Simulation summary

| compound | symmetry | theory | result | expt. |
|---|---|---|---|---|
| L21 AlNbNi₂ | - | B3LYP | lattice constant a 6.001 Å | a = 5.974 Å (Cu2MnAl type) |
| D024 TiPd3 | P63/mmc | B3LYP | lattice constant a 5.583 Å; lattice constant c 9.104 Å | a = 5.489, c = 8.964 Å |
| KF | Fm-3m | r²SCAN+rVV10 | volume 18.4 Å³ per atom | volume 19.11 Å³/atom (diffraction) |
| Zr2InC MAX phase | P63/mmc | MS2 | isotropic shear modulus 89.9 GPa; isotropic Young's modulus 219 GPa; isotropic Poisson's ratio 0.216; elastic constant C11 268 GPa; elastic constant C12 66.8 GPa; elastic constant C13 63.6 GPa | - |